Calculated properties

HgPb3Te4 in P1, triclinic
functional: PET-OMAD-S (machine-learned potential)
volume: 32.7 Å³ per atom

Ge4SSeTe2 in I-42m, tetragonal
functional: DFT (PBEsol)
remark: doubtful
volume: 28.3 Å³ per atom

SbAl4N2As3 in I-4m2, tetragonal
functional: PET-MAD-S 1.6 (machine-learned potential)
volume: 17.9 Å³ per atom

CSi5 in R32, rhombohedral, -0.5% biaxial strain in the (0001) plane
functional: HSE06 hybrid DFT
volume: 15.9 Å³ per atom

hafnium germanate (HfGeO4) in Pmmn, orthorhombic
functional: r2SCAN meta-GGA
volume: 10.6 Å³ per atom
lab value: HfGeO4 (I41/a): volume = 10.34 Å³/atom (diffraction)

Ru2CuPt2Co2 in Pm, monoclinic
functional: SevenNet-l3i5 (machine-learned potential)
volume: 13.5 Å³ per atom

PbTa8 in I4/mmm, tetragonal
functional: PET-OMat-S (machine-learned potential)
volume: 19.0 Å³ per atom

La2Cd2Ge in Cmcm, -1.5% uniaxial strain along [100]
functional: MACE-MPA-0 (machine-learned potential)
volume: 28.4 Å³ per atom

Cs3RhCl6 in R-3
functional: HSE06 hybrid DFT
volume: 34.6 Å³ per atom

Zr2Sn3SSe9 in P3m1, trigonal, +1.5% uniaxial strain along [11-20]
functional: PET-MAD-S 1.6+D3(BJ) (machine-learned potential)
volume: 25.8 Å³ per atom

CoCu7 in P-6m2
functional: r2SCAN meta-GGA
volume: 11.5 Å³ per atom

Fe3GaZn2 in P4/mmm
functional: DFT-LDA
remark: doubtful: it relaxed to a cell whose proportions differ from the given one's by over 8%
volume: 11.3 Å³ per atom

Ba3ZnP2O in P4/mmm, at 3 GPa
functional: MACE-MPA-0 (machine-learned potential)
volume: 28.8 Å³ per atom

Sn3Zn4SiP8 in C2, monoclinic
functional: r2SCAN meta-GGA
volume: 21.6 Å³ per atom

ZnCd4STeSe3 in C2, monoclinic
functional: DFT (PBEsol)
volume: 27.2 Å³ per atom

Ti2Co in I4/mmm, +2.4% uniaxial strain along [110]
functional: HSE06 hybrid DFT
volume: 15.0 Å³ per atom
lab value: unstrained Ti2Co (Fd-3m): volume = 12.70 Å³/atom (diffraction)